We ran HSE06 on Sc₆AsN₅ in P31m, No. 157 (biaxially strained by +0.5% in the (0001) plane) and found that its computed min. direct gap is 2.743 eV, its ΔE vs. the undeformed cell is 0.356 meV per atom and its average in-plane normal stress (+ tensile, − compressive) is 0.679 GPa.

Measurements on unstrained Ba2OTe (P4/nmm) find a band gap of 2.93 eV (single crystal, optical absorption edge). When Ba₂OTe in P4/nmm, No. 129 (biaxially strained by -2% in the (001) plane) is calculated with GAM, the computed min. direct gap is 1.928 eV.

When PtZr₃S₆Se₂ in R3̄m, No. 166 (uniaxially strained by -0.8% along [0001]) is calculated with TASK, the computed min. direct gap is 1.009 eV.

When Ba₃SrGe₂O₆ in P3̄m1, No. 164 (biaxially strained by -1% in the (101̄0) plane) is calculated with HSE06, the computed min. direct gap is 3.167 eV, the hole effective mass (harmonic mean over directions) is 0.997 m_0, the ΔE vs. the undeformed cell is 0.657 meV per atom and the average in-plane normal stress (+ tensile, − compressive) is -0.699 GPa.

We ran PBEsol+SOC on KYZnCl₆ in P312, No. 149 and found that its computed min. direct gap is 4.242 eV.

When Mo₂VReTe₈ in Imm2, No. 44 (biaxially strained by -1% in the (010) plane) is calculated with GW (G0W0 from r²SCAN), the computed min. direct gap is 1.146 eV.

We ran HSE06 on Cd₂Hg₂S₃Se in Pm, No. 6 ((010)-plane biaxial strain: -2.25%, cell clamped out of plane) and found that its computed min. direct gap is 1.063 eV, its ΔE vs. the undeformed cell is 11.87 meV per atom and its average in-plane normal stress (+ tensile, − compressive) is -3.169 GPa.

We ran M06-HF on MgTl₂CdF₆ in P4/mmm, No. 123 (12 GPa) and found that its computed min. direct gap is 11.62 eV.